First-principles data

Formula  Space group  Case  Functional  Remark  CBM depth below vacuum [eV]  observed
rhombohedral Bi₂SSeTe  R3m  nanosheet, thickness of 2 layers  HSE06@PBE  doubtful  5.1  -
monoclinic Sn₇S₂Se₅(100)  C2/m  8.4-Å-thick slab  vdW-DF  -  4.4  -
AlN  -  (110)-oriented film, thickness ≈ 11 Å, Sc substituted for the outermost Al  PW91  -  1.9  -
orthorhombic GeSi₅(010)  Imm2  d_slab = 5.8 Å, hydrogen termination  PBE0@PBE  -  2.6  -
1T-HfS₂  P-3m1  nanosheet, 1 layer thick  HSE06@PBE  -  4.8  -
orthorhombic GeS  Pnma  sheet, 3 layers  DFT (LDA)  -  4.0  GeS (Pnma): electron affinity = 4.11 eV (photoemission ionisation energy minus band gap)
Si(111)  -  d_slab = 15.8 Å, hydrogen termination  RPBE  -  3.7  -
rhombohedral Li₂BiNbO₆(11-20)  R-3  7.7-Å-thick slab  HSE06@PBE  -  5.6  -
orthorhombic TiO₂(010)  Pnma  9.4-Å-thick slab  LAK  -  4.3  TiO2 (phase not stated): electron affinity = 4.1 eV
rhombohedral LaAgO₂(11-20)  R-3m  7.6-Å-thick slab  PBE+D3  -  1.7  -
4H-SiC  P63mc  (10-10) surface, 10.7 Å film, hydrogen-capped  hybrid DFT (HSE06)  -  2.1  -
HfSeTe  P3m1  sheet, 1 layer  MS2  -  4.8  -
orthorhombic ordered GeS₀.₅Se₀.₅  Pmc2₁  nanosheet, thickness of 2 layers  HSE06@PBE  doubtful  3.2  -
GeSi3  R3m  (11-20) surface, 3.9 Å film, hydrogen-capped  RPBE  -  2.8  -
gamma-TaNO(001)  -  6.4-Å-thick slab  DFT-PBE  -  4.0  -
theta-Al₂O₃(100)  -  11.6-Å-thick slab  DFT-PBEsol  -  2.5  Al2O3 (phase not stated): electron affinity = 1 eV